PW91 predicts that wurtzite indium arsenide has a K0 of 49 GPa. Experimentally, InAs (zincblende, F-43m) has a bulk modulus of 60 GPa.
rev-vdW-DF2 gives LiSn2C4 (space group Amm2) an E_f of 0.69 eV/atom.
PBE gives lead scandium niobate (space group Pmm2, no. 25) a theoretical E_gap of 2.38 eV. In experiments on Pb2ScNbO6 (alloy, Pm-3m), the band gap is 3.2 eV (optical absorption edge).
SevenNet-0 (machine-learned potential) predicts that AlBi2O6Sc (space group R3, no. 146) has a C44 of 44.59 GPa, an isotropic Poisson ratio (VRH) of 0.288, a longitudinal wave velocity of the polycrystalline aggregate of 4.699 km/s, a S-wave velocity of the polycrystalline material of 2.563 km/s and a Debye temperature from elastic constants of 365.1 K.
PBEsol predicts that GePt6Si2 (space group P-6, no. 174) (at 9 GPa) has an atomic volume of 14.1 Å³/atom.
PBE gives Ba3HfO9Ti2 (space group Cmmm, no. 65) a directionally averaged hole effective mass (harmonic mean) of 1.222 m_e.
PBE predicts that IIr2La2 (space group P63/mmc, no. 194) (remark: without LO-TO splitting) has a highest optical phonon frequency at Γ of 209 cm-1.
TPSS predicts that TiSnS4 (space group P-3m1) (+1.6% biaxial strain in the (0001) plane) (remark: doubtful: the gap is so narrow that the bands may be inverted) has a directionally averaged hole effective mass (harmonic mean) of 0.630 m_e.
GFN1-xTB (tight binding) gives Al3As2P (space group I-4m2, no. 119) (remark: without LO-TO splitting) a highest optical phonon frequency at Γ of 401 cm-1.
PBE+D3 gives moissanite-6H (silicon carbide) (started as P63mc) a total energy with respect to the Pmma structure of -810.0 meV/atom.
PBE gives AuGe2Ni (space group Pmn21, no. 31) (remark: doubtful) an E_f of -0.05 eV/atom.
PBE predicts that InN2Y (space group R-3m, no. 166) has an effective mass of electrons of 0.18 m_e.
PET-OMat-S (machine-learned potential) predicts that CuO2Sn (space group Imma, no. 74) (remark: not the ground state) has an atomic volume of 19.8 Å³/atom.
PBEsol gives CdHgTe2 (space group P-4m2) a unit-cell edge length a of 4.614 angstrom, a lattice parameter c of 6.498 angstrom, a density ρ of 6.821 g/cm³ and an average nearest-neighbour interatomic distance of 2.819 angstrom.
PBE predicts that Ca2ZrTiO6 (space group I4/m) (remark: without LO-TO splitting) has a highest optical phonon frequency at Γ of 799 cm-1.
HSE06@PBE predicts that NaH (space group Fm-3m) has a theoretical E_gap of 4.85 eV.
rev-vdW-DF2 predicts that GST124 (space group R3m, no. 160) (+3% uniaxial strain along [1-100]) has an atomic volume of 31.5 Å³/atom.
rVV10 predicts that Au2Ge2Te5 (space group P-3m1, no. 164) has an atomic volume of 27.2 Å³/atom.
HSE03 predicts that AsBiCaMn (space group I4/mmm, no. 139) (+4.5% biaxial strain in the (001) plane) has a magnetic moment per atom of 0.00 Bohr magnetons per atom.
PBEsol predicts that Co2NiRuSi8 (space group Cm, no. 8) has a shortest Ru–X distance (X in the first shell) of 2.398 angstrom and a largest Ru–ligand distance in the first coordination shell of 2.432 angstrom.
PBE+D3(BJ) gives MgTe3Zn2 (space group P63mc, no. 186) a directionally averaged hole effective mass (harmonic mean) of 0.277 m_e.
rev-vdW-DF2 predicts that Br8CuSbSn2 (space group P4mm, no. 99) has a theoretical lowest direct bandgap of 0.536 eV.
LDA predicts that Al2LaO12Y5 (space group Cm, no. 8) (remark: doubtful) has a directionally averaged hole effective mass (harmonic mean) of 1.890 m_e.
MACE-MPA-0 (machine-learned potential) gives AlCoRhTi (space group P4mm, no. 99) an E_f of -0.76 eV/atom.